Simulation summary

1. NbMo6Cr (space group Cmmm): HISS density of states within about 0.2 eV of the Fermi level 0.441 states/eV per atom
2. Ta3Ni (space group Pm-3n): AM05 density of states within about 0.2 eV of the Fermi level 0.968 states/eV per atom
3. Pd2Cd (space group C2/m): r2SCAN density of states within about 0.2 eV of the Fermi level 0.350 states/eV per atom, shear modulus (Hill average) 42.05 GPa, Young's modulus (Hill average) 114.8 GPa, Poisson's ratio (Hill average) 0.365, longitudinal speed of sound in a polycrystal 4.222 km/s, transverse speed of sound in a polycrystal 1.948 km/s
4. C4H6N2Te4 (space group P-1), 1 GPa: rVV10 hole mass (harmonic mean over directions) 0.525 m_e
5. MgMn3Hg2Te6 (space group C2), fixed MgCd3Hg2Te6 cell: HSE06 calculated band gap 1.2 eV
6. BaZnGe2O6 (space group R-3): rigid-ion Morse (force field) elastic constant C44 13.41 GPa, Poisson's ratio (Hill average) 0.303, longitudinal speed of sound in a polycrystal 5.383 km/s, transverse speed of sound in a polycrystal 2.861 km/s, elastic Debye temperature 391.3 K
7. Ir6Zn3Al2Ga (space group Cmmm): HSE06 calculated band gap 0.0 eV
8. K2PdS2 (space group Cmc2_1): PET-OMAD-S (machine-learned potential) shear modulus (Hill average) 14.44 GPa, Young's modulus (Hill average) 38.01 GPa, energy relative to the Immm structure 17.70 meV/atom, Poisson's ratio (Hill average) 0.316, longitudinal speed of sound in a polycrystal 3.976 km/s, transverse speed of sound in a polycrystal 2.061 km/s
9. CaPtN (space group P4_2/mmc): PBEsol formation energy -0.8 eV/atom
10. MnFeCo2Ge2 (space group Pmc2_1): r2SCAN density of states within about 0.4 eV of the Fermi level 0.544 states/eV per atom, spin polarisation near the Fermi level -41.81 %, largest spin moment on one atom 3.401 μB
11. NbWGe2Si2 (space group C2/m), 5 GPa: r2SCAN density of states within about 0.2 eV of the Fermi level 0.237 states/eV per atom
12. Ag2GaAsSe4 (space group I-4): AM05 calculated smallest direct gap 1.132 eV
13. manganese tetraboride (space group Pnnm), biaxial ε_∥ = +3%, (100) plane: PBEsol volume 7 Å³/atom; vs measured: unstrained MnB4 (C2/m): volume = 7.33 Å³/atom (diffraction)
14. Rb2FeSe2 (space group Ibam): PBEsol elastic Debye temperature 160.6 K
15. BaSiN2 (space group I-42d): LAK hole mass (harmonic mean over directions) 0.768 m_e
16. elemental selenium (space group P3_121): LDA volume 23 Å³/atom; vs measured: volume = 26.10 Å³/atom (diffraction)
17. Au2In2Sb (space group P-3m1), biaxial ε_∥ = -2%, (0001) plane: PBEsol mean in-plane stress, positive in tension -0.690 GPa
18. Li3CrH6 (space group C2/m): HSE06 net magnetic moment 0.3 μB/atom
19. Nb5In3 (space group Cmmm): HSE06 calculated band gap 0.0 eV
20. SrCaPb2Te4 (space group Imma): r²SCAN0 calculated smallest direct gap 3.310 eV
21. C24H18NPS (space group P-1): rVV10 volume 10 Å³/atom; vs measured: volume = 10.67 Å³/atom (293 K, diffraction)
22. manganese distannide (space group I4/mcm), biaxial ε_∥ = -1.2%, (110) plane: r2SCAN strain normal to the (110) plane 0.810 %
23. TiAuAl (space group P6_3/mmc): r2SCAN density of states within about 0.2 eV of the Fermi level 0.863 states/eV per atom
24. BaTiRuO6 (space group P-31m): optPBE-vdW (remark: doubtful: it includes the strain energy of another functional's geometry) formation energy -2.3 eV/atom
25. SnZrS2Se2 (space group C2/m): BEEF-vdW density of states within about 0.2 eV of the Fermi level 0.178 states/eV per atom
26. TiS2O6 (space group P-3m1): rev-vdW-DF2 (remark: doubtful) mean electron effective mass 1.63 m_e
27. AuSn (space group P4/mmm): r2SCAN elastic constant C44 1.04 GPa
28. HfZrN2 (space group P-6m2), started as P-6m2: r2SCAN lattice constant a 3.160 Å, lattice constant c 5.454 Å, density 10.49 g/cm³, mean distance to the nearest neighbour 2.269 Å, shortest distance from Zr to another atom 2.294 Å
29. SrAgGa3 (space group I4mm): PET-OMat-S (machine-learned potential) shear modulus (Hill average) 20.58 GPa, Young's modulus (Hill average) 54.10 GPa, elastic constant C11 76.56 GPa, elastic constant C12 25.26 GPa, elastic constant C13 39.35 GPa, elastic constant C33 78.20 GPa
30. VMo2TaS8 (space group P3m1): rev-vdW-DF2 net magnetic moment 0.1 μB/atom
31. germanium antimonide (space group R3m), fixed SiSb cell: HSE06 calculated band gap 0.0 eV
32. ZrPt7 (space group Fm-3m), +1.5% uniaxial strain along [111]: r2SCAN volume 16 Å³/atom